First-principles data

## Ta₂Si (I4/mcm), at 4 GPa
r2SCAN results
volume: 15.7 Å³/atom

## CdZnSe₂ (R3m), at the lattice parameters of CdZnS₂
PBEsol results
calculated smallest direct gap: 0.948 eV
lab value: unstrained CdZnSe2 (alloy, F-43m): band gap 2.1 eV (experimental value quoted from Adachi's 2009 compilation)